DFT results

[HSEsol] TiIn7 (Fm-3m): calculated band gap = 0.00 eV
[r2SCAN+SOC] Cu3Ag (Pmmn, No. 59), with the lattice vectors of Cu3In: calculated band gap = 0.00 eV
[hybrid DFT (HSE06)] PdAl2 (Fm-3m, No. 225), (110) plane strained biaxially by -1%: calculated band gap = 0.00 eV
[HISS] Mo2WCo3AlGe2 (Pm, No. 6): calculated band gap = 0.00 eV
[hybrid DFT (HSE06)] MgTi2C (R3m, No. 160): calculated band gap = 0.00 eV
[vdW-DF-C09] CsMnBr3 (P63/mmc), +2% biaxial strain in the (0001) plane (remark: not the ground state): calculated band gap = 0.90 eV
[DFT (r2SCAN)] Ca2LuAu7P3 (I-4m2, No. 119): calculated band gap = 0.00 eV
[DFT-PBEsol] TlPtBiO6 (P312, No. 149), (10-10) plane strained biaxially by -0.8%: calculated band gap = 0.00 eV
[hybrid DFT (HSE06)] MgCdZn2Te4 (Amm2): calculated band gap = 2.04 eV
[HSE03+SOC] TaPtGe (Pnma): calculated band gap = 0.00 eV
[evGW0@r2SCAN] SnGe11Si2 (R3m, No. 160), at 6 gigapascals (remark: doubtful): calculated band gap = 0.43 eV
[DFT-PBEsol] hcp Ni (P63/mmc), +0.75% shear strain between [0001] and [1-100]: calculated band gap = 0.00 eV; vs expt.: unstrained Ni (Fm-3m): band gap = 0 eV (a metal, no gap)
[hybrid DFT (HSE06)] MgCd3Zn2Se6 (Cm, No. 8) (remark: doubtful: the differences between the cells may be largely numerical noise or rounding): calculated band gap = 1.96 eV
[r2SCAN+rVV10] Ir2As3N (P21), on the lattice of Ir2P3N: calculated band gap = 0.38 eV
[DD-RSH-CAM] MgZnS2 (R3m): calculated band gap = 4.67 eV
[hybrid DFT (HSE06)] Ti4AgAl5 (P4/mmm, No. 123), +0.8% uniaxial strain parallel to [001]: calculated band gap = 0.00 eV
[hybrid DFT (HSE06)] Rb2Ag2HfTe4 (C2/m), -1% biaxial strain in the (001) plane: calculated band gap = 0.41 eV
[LC-ωPBE] LiSr2AgP2 (P-6m2, No. 187), with the lattice vectors of LiBa2AgP2: calculated band gap = 5.31 eV
[hybrid DFT (HSE06)] In4Al3As4P3 (R3m, No. 160): calculated band gap = 1.25 eV
[DFT (r2SCAN)] Ca4H6BrCl (C2/m, No. 12), ε = +3% along [010], all other strain components zero: calculated band gap = 2.18 eV
[r2SCAN+SOC] LiYbRhSb (F-43m, No. 216) (remark: 4f levels left out): calculated band gap = 0.00 eV
[rVV10] Bi4SSeTe4 (Cm): calculated band gap = 0.43 eV
[PBEsol+D3(BJ)] Ge2H6O2S (Cmcm), -2.25% uniaxial strain along [010]: calculated band gap = 3.00 eV
[DFT-PBEsol] PtPdSi2 (Fm-3m): calculated band gap = 0.00 eV
[r2SCAN+D3(BJ)] Te (P3121), +1.8% shear strain between [11-20] and [1-100]: calculated band gap = 0.29 eV; vs expt.: unstrained Te (P3121): band gap = 0.33 eV (0 K)
[hybrid DFT (HSE06)] K2UO4 (Cmmm, No. 65): calculated band gap = 4.02 eV
[HSE06+D3] SnBiTe3 (R-3, No. 148): calculated band gap = 0.66 eV
[DFT-PBEsol] AgSnBi (Cm, No. 8): calculated band gap = 0.00 eV
[DFT (LDA)] Al2RuCu2 (I4/mmm, No. 139): calculated band gap = 0.00 eV
[HSE06+D3(BJ)] Hf3S4SeTe (P3m1, No. 156), (0001) plane strained biaxially by -0.8%: calculated band gap = 0.00 eV
[HSEsol] In2B4PSb5 (P3m1, No. 156), (0001) plane strained biaxially by +1.5%: calculated band gap = 0.00 eV
[r2SCAN+rVV10] MgHfPtZn (P42/mmc), +3.6% biaxial strain in the (001) plane, other dimensions held: calculated band gap = 0.00 eV